Simulation summary

EuAuIn4Ga (#62) | PBE+U | volume 25.3 Å^3/atom
CaZrO3 (#156) | rigid-ion Morse (force field) | volume 12.9 Å^3/atom [measured: CaZrO3 (Pm-3m): volume 12.99 Å³/atom (diffraction)]
ordered In0.5Al0.5N (#156), +3% uniaxial strain along [0001] | PBE+D3(BJ) | volume 13.2 Å^3/atom
ordered Zr0.5Hf0.5N (#59), -1.5% uniaxial strain along [010] | DFT (PBE) | volume 11.8 Å^3/atom
TaW3Si8 (I4/mmm) | DFT (PBEsol) (remark: doubtful: it includes the strain energy of another functional's geometry) | ΔE_f -0.46 eV atom⁻¹
NbSiCSn (#156) | DFT-LDA | volume 16.2 Å^3/atom
zinc-blende InP (F-43m), -1.5% uniaxial strain along [110], other dimensions held | GW (G₀W₀@PBE) | computed E_g^dir 1.307 eV [measured: unstrained InP (F-43m): band gap 1.42 eV]
MoPtS3Se (#6) | r²SCAN+D3(BJ) | ΔE_f -0.29 eV atom⁻¹